HLE17 gives Sc2GaN3 in Pmmm a calculated minimum direct band gap of 0.995 eV.
HSE06 gives Al3GaP2As2 in Amm2 (+1.6% uniaxial strain along [100]) a calculated minimum direct band gap of 2.048 eV.
PBE0 gives Zn3BeS4 in R3m, rhombohedral a calculated minimum direct band gap of 4.512 eV.
evGW0@r²SCAN gives B2CSe in I-42d a calculated minimum direct band gap of 1.667 eV.
revM06 predicts that Mg4PbSe5 in Imm2, orthorhombic has a calculated minimum direct band gap of 3.700 eV.
DD-RSH-CAM gives half-Heusler IrZrSb a calculated minimum direct band gap of 2.393 eV. Measurements on IrZrSb (F-43m) find a smallest direct gap of 1.9 eV (powder, diffuse reflectance).
PBE0 predicts that Nb2S5 in C2/c, monoclinic has a calculated minimum direct band gap of 1.613 eV.
mBJ gives wurtzite zinc monoxide in P6_3mc, hexagonal (sheared by +1.8% between the [1-100] and [11-20] axes) a calculated minimum direct band gap of 2.607 eV. Experiment gives unstrained ZnO (P63mc) a band gap of 3.35 eV (300 K).
SCAN gives SnAl2Te in I-42d, tetragonal a calculated minimum direct band gap of 1.402 eV.
HSEsol gives Zn3CaO4 in R3m, rhombohedral a calculated minimum direct band gap of 2.569 eV.
CAM-B3LYP predicts that TaLaCa2O6 in R-3, rhombohedral has a calculated minimum direct band gap of 8.670 eV.
r2SCAN gives epsilon-iron monosilicide a calculated minimum direct band gap of 0.333 eV. In the lab, FeSi (P213) shows a smallest direct gap of 0.07 eV (cubic FeSi (B20), single crystal, 7 K, spectroscopic ellipsometry).
HSEsol+SOC gives LaLuN2 in R-3m, rhombohedral a calculated minimum direct band gap of 0.877 eV.
HSE06+D3 gives LaPtI in P-3m1 (+0.75% biaxial strain in the (0001) plane) a calculated minimum direct band gap of 1.541 eV, an E(ε) − E(0) of 0.693 meV atom⁻¹ and a mean in-plane stress σ∥ (positive = tensile) of 0.493 GPa.
HSE06 predicts that CdPb4Te5 in I4/m, tetragonal has a calculated minimum direct band gap of 1.499 eV and a direction-averaged hole mass mh (harmonic mean) of 0.208 m₀.
LC-ωPBE predicts that CdNaP in F-43m, cubic (with the lattice vectors of NaCdAs) has a calculated minimum direct band gap of 4.991 eV.
HSE06 predicts that AcAg2BS4 in I222 (-2.4% uniaxial strain along [100]) has a calculated minimum direct band gap of 1.554 eV.
LDA gives Cu2O3 in Fdd2 (on the lattice of Ag2O3) (remark: doubtful: the gap is so narrow that the bands may be crossed or inverted) a calculated minimum direct band gap of 0.060 eV.
DD-RSH-CAM predicts that strontium dioxide in C2/c, monoclinic (at 7.5 GPa) has a calculated minimum direct band gap of 6.567 eV.
GLLB-SC predicts that CsRbTe2 in Pmc21 has a calculated minimum direct band gap of 2.171 eV.
HSE06 predicts that YScAlN3 in P3m1 (+1.6% uniaxial strain along [1-100]) has a calculated minimum direct band gap of 2.635 eV.
HSE06 predicts that AlScLi2O4 in I-42m, tetragonal has a calculated minimum direct band gap of 6.843 eV.
PBEsol predicts that kesterite Cu2CdGeS4 in I-4 has a calculated minimum direct band gap of 0.373 eV. In the lab, Cu2CdGeS4 (orthorhombic, Pmn21) shows a band gap of 2.05 eV.
HSE06 predicts that AlGaB2P4 in Pm, monoclinic (-1.6% equibiaxial strain in (100)) has a calculated minimum direct band gap of 1.072 eV, an E(ε) − E(0) of 7.381 meV atom⁻¹ and a mean in-plane stress σ∥ (positive = tensile) of -4.772 GPa.
HISS+SOC predicts that Hg3Se2Cl2 in I213 has a calculated minimum direct band gap of 3.347 eV. Measurements on Hg3Se2Cl2 (I213) find a band gap of 3.2 eV.
HISS predicts that Hf3Zr2S6Se4 in P3m1 (at 1 GPa) has a calculated minimum direct band gap of 1.815 eV.
HSE06 predicts that Ti3Pb2O8 in C2/m, monoclinic (+1.5% equibiaxial strain in (010)) has a calculated minimum direct band gap of 3.161 eV.
HSE06 gives Al4InSb5 in I-4m2, tetragonal (-2.4% equibiaxial strain in (001)) a calculated minimum direct band gap of 1.765 eV.
DD-r²SCANH+SOC predicts that HgSbO2F in P2_1/m, monoclinic has a calculated minimum direct band gap of 2.646 eV.
vdW-DF2 gives Sc3BiSeTe5 in Cm (-1% biaxial strain in the (100) plane) a calculated minimum direct band gap of 0.916 eV.
LDA predicts that MgCdS2 in R3m (-0.75% biaxial strain in the (0001) plane) has a calculated minimum direct band gap of 1.815 eV.
WC gives alpha-magnesium dihydride (at 3 GPa) a calculated minimum direct band gap of 4.611 eV.